DFT results

GGA-PBEsol gives tantalum pentoxide (Pmmn) (remark: without LO-TO splitting) a top optical phonon of 991 cm⁻¹. MACE-MPA-0 (machine-learned potential) gives CuAg3Cl4 (I-42m) ((100)-plane biaxial strain: +3.6%, cell clamped out of plane) (remark: without LO-TO splitting) a top optical phonon of 191 cm⁻¹. GGA-PBEsol predicts that PdBaP (P63/mmc) (remark: without LO-TO splitting) has a top optical phonon of 283 cm⁻¹. HSE06 predicts that BaPd2Sn (R-3m) (on the lattice of BaRh2Sn) (remark: without LO-TO splitting) has a top optical phonon of 203 cm⁻¹. r²SCAN predicts that IrLaAs (I41md) (remark: without LO-TO splitting) has a top optical phonon of 236 cm⁻¹. HSE06 predicts that Sc2MgO (R3m) (remark: without LO-TO splitting) has a top optical phonon of 428 cm⁻¹. GGA-PBEsol predicts that L12 Pt3Cr ((110)-plane biaxial strain: +2.25%, cell clamped out of plane) (remark: without LO-TO splitting) has a top optical phonon of 189 cm⁻¹. GGA-PBEsol predicts that KIrS2 (P-3m1) (on the lattice of KIrSe2) (remark: without LO-TO splitting) has a top optical phonon of 302 cm⁻¹. SevenNet-l3i5 (machine-learned potential) predicts that MgIn2HfO6 (R3) (-1.5% uniaxial strain along [11-20]) (remark: without LO-TO splitting) has a top optical phonon of 640 cm⁻¹. rVV10 gives SrMnAs (P4/nmm) (remark: not the ground state; without LO-TO splitting) a top optical phonon of 259 cm⁻¹. r2SCAN+D3(BJ) predicts that BiSbTe2Br2 (Pm) (remark: without LO-TO splitting) has a top optical phonon of 179 cm⁻¹. PET-OMat-S (machine-learned potential) predicts that HfSr2O4 (Pbam) ((001) in-plane biaxial strain of -3%) (remark: without LO-TO splitting) has a top optical phonon of 647 cm⁻¹. GGA-PBEsol predicts that Zn3BeS4 (P-43m) (-0.8% uniaxial deformation along [001]) (remark: without LO-TO splitting) has a top optical phonon of 509 cm⁻¹. HSE06 gives CaAg3Ga (I4mm) (remark: without LO-TO splitting) a top optical phonon of 197 cm⁻¹. SOGGA11 predicts that PtCuAl2 (P-6m2) (remark: without LO-TO splitting) has a top optical phonon of 330 cm⁻¹. HSE06 predicts that Sn2Pt2Ba (I4/mmm) (remark: without LO-TO splitting) has a top optical phonon of 173 cm⁻¹. GGA-PBEsol predicts that hcp nickel (remark: without LO-TO splitting) has a top optical phonon of 307 cm⁻¹. GGA-PBEsol predicts that ordered Cs0.5Rb0.5PF4 (C2) (at the lattice parameters of CsRbAs2F8) (remark: without LO-TO splitting) has a top optical phonon of 778 cm⁻¹. CAM-B3LYP predicts that AuRb2I (Cmcm) (remark: without LO-TO splitting) has a top optical phonon of 85 cm⁻¹. GGA-PBEsol predicts that CoSi2Al6 (P-62m) (remark: without LO-TO splitting) has a top optical phonon of 383 cm⁻¹. GGA-PBEsol gives Hf3Si2 (P4/mbm) (+1% biaxial strain in the (001) plane) (remark: without LO-TO splitting) a top optical phonon of 405 cm⁻¹. GGA-PBEsol predicts that Al3Ga3P2Sb4 (P3m1) (at the lattice parameters of Ga3Al3As2Sb4) (remark: without LO-TO splitting) has a top optical phonon of 395 cm⁻¹. HSE06 predicts that bixbyite-type alumina (remark: without LO-TO splitting) has a top optical phonon of 826 cm⁻¹. In the lab, Al2O3 (corundum, R-3c) shows a highest zone-centre phonon of 751 cm⁻¹ (ceramic, Raman backscattering). rVV10 predicts that TiSn2S2Se4 (P-3m1) ((0001) in-plane biaxial strain of +1.5%) (remark: without LO-TO splitting) has a top optical phonon of 257 cm⁻¹.